With G0W0 from PBE, we obtain for Sr2CaWO6 [P21/c] (on the r2SCAN structure) a calculated energy band gap of 5.0 eV. Measurements on it find a band gap of 3.51 eV (double perovskite, powder, optical gap quoted from earlier work).